Calculated properties

ordered In0.8Al0.1Ga0.1As (Cm) | hybrid DFT (HSE06) | theoretical smallest direct gap: 0.648 eV
MgZn5Se2Te4 (P3m1), +2.4% biaxial strain in the (0001) plane | hybrid DFT (HSE06) | theoretical smallest direct gap: 1.714 eV | mh* (harmonic average over directions): 0.344 m₀ | E_strain: 9.241 meV/atom | average in-plane stress (tensile positive): 2.168 GPa
beta-BBO, +1% uniaxial strain parallel to [0001] | DFT (r2SCAN) | theoretical smallest direct gap: 5.489 eV
C2H6Cd (P2_1/c) | rVV10 | theoretical smallest direct gap: 3.563 eV
NaScO2 (R-3m) | hybrid DFT (HSE06) | theoretical smallest direct gap: 3.329 eV
NbOBr2I (C2) | HSE06+D3(BJ) | theoretical smallest direct gap: 1.986 eV
In3Ga3PAs5 (R3) | hybrid DFT (HSE06) | theoretical smallest direct gap: 0.499 eV
MgZn5S4Se2 (P3m1), at 4 GPa | AK13 | theoretical smallest direct gap: 3.271 eV
Mn4Si7 (P-4c2), uniaxially strained by +1.6% along [001], zero transverse strain | hybrid DFT (HSE06) | theoretical smallest direct gap: 1.429 eV; vs expt.: Mn4Si7 (P-4c2): smallest direct gap = 0.9 eV (film, optical absorption)
In5AgSeS7 (R3m) | mTASK | theoretical smallest direct gap: 1.023 eV
C20H16Br2 (P-1), +1.5% biaxial strain in the (001) plane, other dimensions held | HSE06+D3 | theoretical smallest direct gap: 4.381 eV | E_strain: -0.036 meV/atom | average in-plane stress (tensile positive): 0.293 GPa
Sc2Si4O11 (P-1), uniaxially strained by +1.6% along [100], zero transverse strain | TASK | theoretical smallest direct gap: 5.700 eV
monoclinic silver carbonate, +2% uniaxial strain parallel to [001] | GW (G0W0 from HSE06) | theoretical smallest direct gap: 3.611 eV
CaPb2Hf3O9 (Cmmm), at 4.5 GPa | evGW@r2SCAN | theoretical smallest direct gap: 4.268 eV
BeZnSe2 (Cm) | r2SCAN0 | theoretical smallest direct gap: 4.484 eV
C20H14N4 (P-1), at 3 GPa | DD-RSH-CAM | theoretical smallest direct gap: 3.530 eV